DFT results

Formula	Symmetry	System	Theory	Remark	Result	experimental value
Ti₂FeCoSb₂	I-42d	-	PET-OMat-S (machine-learned potential)	without LO-TO splitting	top zone-centre optical mode 274 cm⁻¹	-
Ba₂As	Fm-3m	Ba(As)×, 24-atom host supercell, As-rich regime	HSE06	doubtful: it includes the strain energy of another functional's geometry	ΔEf 7.36 eV	-
Sc4RuAg3	P4/mmm	(110) surface, 11.5 Å film	r2SCAN	-	E_vac − EF 3.70 eV	-
HfPt₄Se₉Te	P3m1	-	r²SCAN+D3(BJ)	-	density of states within about 0.4 eV of the Fermi energy 0.205 states/eV per atom	-
Fe₈Ni	I4/mmm	-	r2SCAN	-	density of states within about 0.2 eV of the Fermi energy 0.475 states/eV per atom; spin polarisation near the Fermi level -47.15 %; maximum site-projected spin moment 2.885 μB	-
SrCuInSe₃(010) slab	P2₁/m	film thickness 4.0 Å	PBEsol	-	ionization energy 5.22 eV	-
CaCu₆O₈	Fm-3m	v(O)×, 30 atoms per supercell	r2SCAN	-	average nearest-neighbor outward relaxation at the defect site 0.035 angstrom; maximum atomic displacement in the host lattice 0.114 angstrom	-
CrMn₃Te₈	R-3m	sheet, 2-layer slab	r²SCAN+rVV10	-	density of states within about 0.2 eV of the Fermi energy 0.321 states/eV per atom; spin polarisation near the Fermi level 62.43 %; maximum site-projected spin moment 3.557 μB	-
HgZn3S3Se	R3m	-	BEEF-vdW	-	effective mass of electrons 0.11 m_0	-
β-MgMoO₄	C2/m	Bi(Mo) (site 1 of 2), substituted fraction x = 1/4	TASK	-	computed largest Eg near the Fermi energy 2.648 eV; computed E_gap (HOMO-LUMO) 0.311 eV	undoped MgMoO4 (C2/m): band gap = 4.97 eV (single crystal, optical absorption edge)
In₂Ga₄P₅As	R3	Ge(P) (next to 4 Ga), substituted fraction x = 1/10	LAK	doubtful: it includes the strain energy of another functional's geometry	substitution energy E_sub 1.62 eV	-
Sc2TeSe	P-6m2	(11-20) surface, 5.8 Å film	r²SCAN+SOC	-	density of states within about 0.2 eV of the Fermi energy 0.682 states/eV per atom	-
Sr₃Mg₂Zn₇(100) slab	C2/m	film thickness 14.0 Å	HSEsol	doubtful: it includes the strain energy of another functional's geometry	surface energy per unit area 0.75 J/m^2	-
KH2N	P21212	(100) surface, 9.2 Å film	PBEsol+D3(BJ)	-	E_vac − E_CBM 1.32 eV	-
Mg₂BrI₃	Pm	sheet, 3-layer slab	LDA	-	computed band gap Eg 3.39 eV	-
Ga5AlNP5	Pm	In substituting for Ga (site 4 of 5), 1 in 10	HSE06	-	computed largest Eg near the Fermi energy 0.973 eV; computed E_gap (HOMO-LUMO) 0.973 eV	-